Computed values

rVV10 predicts that P4SeS [P-1] has a lowest optical phonon at the zone centre (negative if imaginary) of 51.99 cm⁻¹. MACE-MPA-0 (machine-learned potential) gives Ag2In4Ni2BiSb3 [C2] (remark: doubtful: the cell and its end members may not have kept one structure) an energy of mixing from AgIn2NiBi2 and AgIn2NiSb2 in the F222 structure of -4.357 meV/atom. LDA predicts that BeCd4SeTe4 [Imm2] (remark: doubtful: it includes the strain energy of another functional's geometry) has an energy of formation of -0.34 eV per atom. PBEsol gives TaRu2Al [Fm-3m] (same cell size and shape as TaCo2Al) a density of states within about 0.2 eV of the Fermi level of 0.061 states/eV per atom. PBEsol predicts that NaLuO2 [P6_3/mmc] (uniaxial [1-100] strain of -1%) (remark: without LO-TO splitting) has a top optical phonon of 509 cm⁻¹. PBEsol predicts that Ba2ZrPtO6 [Fm-3m] has a bulk modulus of 177 GPa. rVV10 predicts that InSbTe3 [R3m] (under +4.5% shear between [1-100] and [0001]) has a density of states within about 0.2 eV of the Fermi level of 0.161 states/eV per atom, an energy relative to the unstrained cell of 0.412 meV/atom and a shear stress of 0.101 GPa. rVV10 predicts that TaNi6Sn [P4/mmm] has a density of states within about 0.2 eV of the Fermi level of 0.632 states/eV per atom. r2SCAN gives half-Heusler MgCuSb [F-43m] a density of states within about 0.2 eV of the Fermi level of 0.099 states/eV per atom. SG4 gives Cd4Hg2S3TeSe2 [Cm] a volume of 27.6 Å³ per atom. Experimentally, LaNbO4 (C2/c) has a highest zone-centre phonon of 803.4 cm⁻¹ (monoclinic fergusonite, powder, 300 K, Raman spectroscopy). PBEsol gives monoclinic LaNbO4 (remark: without LO-TO splitting) a top optical phonon of 782 cm⁻¹. r2SCAN gives CsRb2ReO4 [I-4] (+0.8% biaxial strain in the (001) plane) a lattice constant a of 6.592 Å, a lattice constant c of 8.154 Å, a density of 5.193 g/cm³, a mean distance to the nearest neighbour of 2.229 Å, a shortest distance from Re to its first shell of neighbours of 1.821 Å and a longest distance from Re to its first shell of neighbours of 1.821 Å.